Compound; Symmetry; System; Functional; Result; measured
FeCo; Pm-3m, #221; -; PBEsol; V/N 10.9 Å³/atom; volume 11.66 Å³/atom (diffraction)
OsSe2; Pnnm, #58; -; PET-OMat-S+D3(BJ) (machine-learned potential); "Hill-averaged shear modulus GH 93.89 GPa; polycrystalline Young's modulus (Hill) 235.4 GPa"; -
MgBr2; R-3m; on the lattice of MgCl2; revPBE+D3; "single-crystal elastic constant C33 97.67 GPa; single-crystal elastic constant C44 24.60 GPa; νH 0.302"; -
columbite-type SnO2; -; -; HSE06; calculated E_gap 3.05 eV; SnO2 (Pbcn): band gap 3.74 eV (film, optical transmission)
RhCo; P-6m2; +2% biaxial strain in the (0001) plane; PBEsol; "unit-cell parameter a 2.672 Å; c 4.092 Å; ρ_calc 10.62 g cm⁻³; average nearest-neighbour interatomic distance 2.562 Å; shortest Co–neighbor distance in the first coordination shell 2.562 Å; distance from cobalt to the furthest atom in its first coordination sphere 2.672 Å"; -
InAs; Fm-3m, #225; fixed InSb cell; PW91; "density of states within about 0.2 eV of the Fermi energy 0.813 states/eV per atom; average Fermi velocity 6.798 10⁵ m/s"; -
MoW2ZrN4; P3m1, #156; +1% axial strain in the [11-20] direction; PET-OMAD-S (machine-learned potential); "strain energy per atom 1.356 meV per atom; axial stress under uniaxial loading (tensile positive) 4.110 GPa"; -
ScGaO3; R3c; -; PBEsol; calculated minimum vertical band gap 3.931 eV; -
NbTaK2O6; P4/mmm, #123; -; LAK; calculated E_gap 2.15 eV; KTa0.5Nb0.5O3 (alloy): band gap 3.6 eV
AgBr; F-43m, #216; +0.5% (001) biaxial strain; PBEsol+D3(BJ); calculated minimum vertical band gap 0.813 eV; unstrained AgBr (phase not stated): smallest direct gap 4.44 eV (4.2 K, exciton peak plus binding energy, optical absorption)
MoNbTa2C4; Cm, #8; +0.8% (001) biaxial strain; optB88-vdW; calculated E_gap 0.00 eV; -
BN; -; sheet; LAK; electron affinity 0.99 eV; -
spinel ZnGa2O4; Fd-3m; -; MACE-MPA-0 (machine-learned potential); V/N 10.8 Å³/atom; -
VNb4TiN6; Pmm2, #25; -; PET-OMAD-S (machine-learned potential); heat of formation -1.30 eV per atom; -
Lu2YLaO6; P4/mmm, #123; -; r2SCAN; hole effective mass (harmonic mean over directions) 0.907 m_0; -
Sc2InGaO6; R3; -1.5% uniaxial strain along [1-100]; r2SCAN; average Poisson strain 0.522 %; -